Benchmark for Heusler TmPd2Sn

### Lattice constant a
| source | value | notes |
|---|---|---|
| PBEsol | 6.668 Å | calculated |
| experiment | 6.74 Å | diffraction |
| experiment | 6.668 Å | powder X-ray diffraction |

### Superconducting temperature
| source | value | notes |
|---|---|---|
| r2SCAN, by Allen and Dynes formula without 4f moments | 4.2 K | calculated |
| r2SCAN, by McMillan's formula without 4f moments | 4 K | calculated |
| experiment | 1.77 K | D0_3 (BiF3 type) |

### Volume
| source | value | notes |
|---|---|---|
| OFR2 | 18.62 Å³/atom | calculated |
| r2SCAN | 18.69 Å³/atom | calculated |
| r2SCAN+rVV10 | 18.38 Å³/atom | calculated |
| PBE | 19.15 Å³/atom | calculated |
| PET-OMat-S (machine-learned potential) | 19.17 Å³/atom | calculated |
| PBEsol | 18.53 Å³/atom | calculated |
| experiment | 19.14 Å³/atom | diffraction |

### Band gap
| source | value | notes |
|---|---|---|
| OFR2 | 0.00 eV | calculated |
| PBEsol+U | 0.00 eV | calculated |
| PBEsol+SOC | 0.00 eV | calculated |
| HSE06 | 0.00 eV | calculated |
| PBEsol | 0.00 eV | calculated |
| WC | 0.00 eV | calculated |
| r2SCAN | 0.00 eV | calculated |
| HSE12s | 0.00 eV | calculated |
| experiment | 0 eV | D0_3 (BiF3 type), a metal, no gap |